First-principles data

[AM05] Ta2HfNbV2C4 (space group Pc), 2 + 2 superlattice: DOS within ~0.4 eV of EF = 0.332 states/eV per atom
[PBEsol] HfZr2MoN4 (space group Cm, no. 8): DOS within ~0.4 eV of EF = 0.450 states/eV per atom
[r2SCAN] InAlPSb (space group P3m1, no. 156): DOS within ~0.4 eV of EF = 0.071 states/eV per atom
[PBEsol] PbSiGe2 (space group R3m): DOS within ~0.4 eV of EF = 0.171 states/eV per atom
[LDA] aluminum: DOS within ~0.4 eV of EF = 0.398 states/eV per atom, orientationally averaged unscreened plasma frequency = 12.63 eV, bulk resistivity × MFP, directional mean = 4.905 10⁻¹⁶ Ω m²; vs measured: plasma energy = 14.75 eV (fcc, optical), product of resistivity and mean free path = 7.6 10⁻¹⁶ Ω m² (single crystal, by Fuchs' model, residual resistivity against thickness)
[PBE] HfTiGe2 (space group Amm2): DOS within ~0.4 eV of EF = 0.540 states/eV per atom
[r2SCAN+rVV10] Ta2NbC3 (space group P-62m, no. 189): DOS within ~0.4 eV of EF = 0.708 states/eV per atom
[PBEsol] HfZrCN (space group P3m1, no. 156): DOS within ~0.4 eV of EF = 0.321 states/eV per atom
[PBE] Mg2CdAs2 (space group P-4m2, no. 115): DOS within ~0.4 eV of EF = 0.150 states/eV per atom
[PBE] PdNiSe4 (space group P2/m, no. 10): DOS within ~0.4 eV of EF = 0.434 states/eV per atom, Hill shear modulus = 20.09 GPa, Young's modulus (Voigt–Reuss–Hill average) = 52.88 GPa, Γ-point frequency of the computational cell's topmost phonon branch = 257.3 cm^-1
[PBE+D3(BJ)] In2AlGaN2As2 (space group Pmm2, no. 25), periodic 2/2 multilayer: DOS within ~0.4 eV of EF = 0.241 states/eV per atom
[r2SCAN] VNbAsP (space group Imm2, no. 44): DOS within ~0.4 eV of EF = 0.333 states/eV per atom
[PBE] TiZrN2 (space group P-6m2, no. 187): DOS within ~0.4 eV of EF = 0.310 states/eV per atom
[PBE] Mn2Ni2SeSTe2 (space group P3m1, no. 156), periodic 1/1 multilayer (remark: doubtful): DOS within ~0.4 eV of EF = 0.541 states/eV per atom, spin polarization near the Fermi level = 23.53 %, largest local spin magnetic moment μ_spin = 3.744 Bohr magnetons
[LAK] TiMo2RuN2 (space group Imm2, no. 44): DOS within ~0.4 eV of EF = 0.496 states/eV per atom
[LDA] CuRuRhNiAl4 (space group Pm, no. 6), periodic 2/2 multilayer: DOS within ~0.4 eV of EF = 0.350 states/eV per atom
[vdW-DF2] CoPtPdNi (space group Pmmm): DOS within ~0.4 eV of EF = 1.318 states/eV per atom, spin polarization near the Fermi level = -62.30 %, largest local spin magnetic moment μ_spin = 1.885 Bohr magnetons
[PBEsol] Co2PdPtNi4 (space group P2/m, no. 10), periodic 2/2 multilayer: DOS within ~0.4 eV of EF = 1.342 states/eV per atom, spin polarization near the Fermi level = -65.60 %, largest local spin magnetic moment μ_spin = 1.790 Bohr magnetons
[LDA] AlVSe2S2 (space group Pm, no. 6), periodic 1/1 multilayer: DOS within ~0.4 eV of EF = 0.485 states/eV per atom, largest local spin magnetic moment μ_spin = 0.000 Bohr magnetons
[LDA] LuAuSn (space group P63mc): DOS within ~0.4 eV of EF = 0.161 states/eV per atom
[r2SCAN] Fe2NiB3 (space group Cmcm, no. 63) (remark: doubtful: the average over energy may be far from the value at the Fermi level itself, and can even change the other way): DOS within ~0.4 eV of EF = 0.463 states/eV per atom, spin polarization near the Fermi level = -22.41 %
[LDA] BaAs2 (space group P6/mmm, no. 191): DOS within ~0.4 eV of EF = 0.468 states/eV per atom
[PBEsol] Cu2RhNiAl4 (space group Pmm2, no. 25): DOS within ~0.4 eV of EF = 0.315 states/eV per atom
[PBE] Mg3In3SiGe (space group P1, no. 1), periodic 2/2 multilayer: DOS within ~0.4 eV of EF = 0.372 states/eV per atom
[r2SCAN] Hf2ZrSnH8 (space group R-3m, no. 166), periodic 2/2 multilayer: DOS within ~0.4 eV of EF = 0.271 states/eV per atom
[PBEsol] IrPtNi2GeSi3 (space group Pm, no. 6), periodic 1/1 multilayer: DOS within ~0.4 eV of EF = 0.265 states/eV per atom
[PBE+SOC] ZnCdTi2C2Se2 (space group Pmm2, no. 25), periodic 1/1 multilayer: DOS within ~0.4 eV of EF = 0.163 states/eV per atom
[PBEsol] TiTaRu2 (space group P4/mmm) (remark: doubtful): DOS within ~0.4 eV of EF = 0.731 states/eV per atom
[r2SCAN+rVV10] Co2AgCuSn4 (space group P2/m, no. 10): DOS within ~0.4 eV of EF = 0.581 states/eV per atom
[LDA] NbCr2RuN2 (space group P4mm): DOS within ~0.4 eV of EF = 0.792 states/eV per atom, largest local spin magnetic moment μ_spin = 0.000 Bohr magnetons
[RPBE] Heusler Co2MnSb (space group Fm-3m): DOS within ~0.4 eV of EF = 0.423 states/eV per atom, spin polarization near the Fermi level = 14.73 %, largest local spin magnetic moment μ_spin = 3.403 Bohr magnetons
[MS2] Li2HfTa (space group Pmm2, no. 25): DOS within ~0.4 eV of EF = 0.653 states/eV per atom